First-principles data

Crystal  Space group  Case  Functional  Remark  Result  experiment
Ga1 Ge1 Se1  R-3m  at a temperature of 300 K  r²SCAN+rVV10  -  median velocity of phonons carrying heat along the worst-conducting direction 1.3 km/s; median relaxation time of heat-carrying phonons along the lowest-κ direction 180 ps  -
Cs1 Rb1 Se1 Te1  P3m1  -  r²SCAN+rVV10  -  rms vibrational amplitude of cesium in the c direction at 298 K 0.188 Å; rms thermal displacement of Cs atoms normal to the c axis at 298 K 0.167 Å; rms vibrational amplitude of rubidium in the c direction at 298 K 0.228 Å; rms thermal displacement of Rb atoms normal to the c axis at 298 K 0.161 Å; rms vibrational amplitude of tellurium in the c direction at 298 K 0.163 Å; rms thermal displacement of Te atoms normal to the c axis at 298 K 0.183 Å  -
ilmenite-type lithium metaarsenate  -  hole-type charge carriers  HSE06 + spin-orbit coupling  -  S (600 K, doping 1e+18 cm⁻³) 878 μV/K; S (600 K, doping 1e+19 cm⁻³) 680 μV/K; S (600 K, doping 1e+20 cm⁻³) 481 μV/K; S (600 K, doping 1e+21 cm⁻³) 284 μV/K  -
ordered Hf0.875Ti0.125O2  P1  conduction electrons  r²SCAN + spin-orbit coupling  The electrons are so heavy that they may hop rather than move in bands, which the calculation assumes  maximum power factor divided by relaxation time at room temperature 4.0 ×10¹⁰ W/(m K² s); maximum power factor divided by relaxation time at 600 K 3.8 ×10¹⁰ W/(m K² s); maximum power factor divided by relaxation time at 900 K 3.1 ×10¹⁰ W/(m K² s)  -
Au1 Ge2 S2  C2/m  -  r²SCAN + spin-orbit coupling  The undoped crystal's own electrons and holes change the coefficient by 10 μV/K or more up to 10²¹ per cm³ at 300 K, up to 10²¹ at 600 K and up to 10²¹ at 900 K, and the second set's often at heavier doping and lower temperature too. Those values hang on the overlap, and on giving electrons and holes the same relaxation time. r2SCAN can close a real gap. HSE06 gives these bands no gap  relaxation-time-normalized electrical conductivity of the undoped crystal along its most conductive axis at room temperature 230 ×10¹⁸ per Ω m s; relaxation-time-normalized electrical conductivity of the undoped crystal along its most conductive axis at 600 K 230 ×10¹⁸ per Ω m s; relaxation-time-normalized electrical conductivity of the undoped crystal along its most conductive axis at 900 K 230 ×10¹⁸ per Ω m s; electrical conductivity divided by relaxation time (undoped, second-best conducting axis, 300 K) 86 ×10¹⁸ per Ω m s; electrical conductivity divided by relaxation time (undoped, second-best conducting axis, 600 K) 83 ×10¹⁸ per Ω m s; electrical conductivity divided by relaxation time (undoped, second-best conducting axis, 900 K) 81 ×10¹⁸ per Ω m s  -
WC-type tantalum mononitride  -  at a temperature of 300 K  r2SCAN meta-GGA  metallic, and in good metals electrons carry most of the heat; the lattice part leaves out scattering by electrons, so may be too high  κL along a 1100 W m-1 K-1; lattice thermal conductivity along the b axis 1100 W m-1 K-1; phonon thermal conductivity parallel to c 840 W m-1 K-1  thermal conductivity 1105 W/(m K) (along a, the total, of which electrons carry little, at room temperature, by time-domain thermoreflectance, on a single crystal), thermal conductivity 928 W/(m K) (along c, the total, of which electrons carry little, at room temperature, by time-domain thermoreflectance, on a single crystal)
Cd1 Mg1 S4 Zn2  I-42m  hole-type charge carriers  r²SCAN + spin-orbit coupling  -  S (600 K, doping 1e+18 cm⁻³) 718 μV/K; S (600 K, doping 1e+19 cm⁻³) 520 μV/K; S (600 K, doping 1e+20 cm⁻³) 325 μV/K; S (600 K, doping 1e+21 cm⁻³) 148 μV/K  -
potassium metathioborate (KBS2)  R-3c  -  r2SCAN meta-GGA  -  hole Fröhlich coupling constant 4.45; binding energy E_pol of a hole polaron 103 meV; hole-polaron mass m_pol 4.2 mₑ; ⟨ħω_LO⟩ 23 meV  -
Ba1 Cu1 In2 Sn1  I4mm  -  PBEsol + spin-orbit coupling  -  Drude plasma energy 4.7 eV; RMS Fermi speed 0.73 ×10⁶ m/s; spin-summed Fermi-level DOS 0.40 per eV per atom; electron-phonon coupling parameter λep 0.40; electron–phonon transport coupling constant λtr 0.39; λtr-weighted median phonon energy 10 meV  -
Ca2 Cu1 Mg2 P3  P6_3/mmc  conduction electrons  r²SCAN + spin-orbit coupling  The undoped crystal's own electrons and holes change the coefficient by 10 μV/K or more up to 10¹⁹ per cm³ at 900 K, and the second set's often at heavier doping and lower temperature too. Those values hang on the gap, and on giving electrons and holes the same relaxation time. r2SCAN usually makes a gap too narrow. HSE06 gives these bands a gap of 1.15 eV  S (900 K, doping 1e+18 cm⁻³) -189 μV/K; S (900 K, doping 1e+19 cm⁻³) -443 μV/K; S (900 K, doping 1e+20 cm⁻³) -274 μV/K; S (900 K, doping 1e+21 cm⁻³) -123 μV/K  -
Ga2 S2 Se1  Imm2  hole-type charge carriers  HSE06 + spin-orbit coupling  -  maximum power factor divided by relaxation time at room temperature 11 ×10¹⁰ W/(m K² s); maximum power factor divided by relaxation time at 600 K 32 ×10¹⁰ W/(m K² s); maximum power factor divided by relaxation time at 900 K 48 ×10¹⁰ W/(m K² s)  -
Mg1 Mn1 O3  R-3  -  r²SCAN+U  -  pressure derivative of the highest mode frequency 4.6 cm-1/GPa; mode Grüneisen parameter γ of the highest optical phonon 1.20; minimum mode Grüneisen parameter for frequencies at or above 50 cm-1 0.96; modulus of volume elasticity 181 GPa  -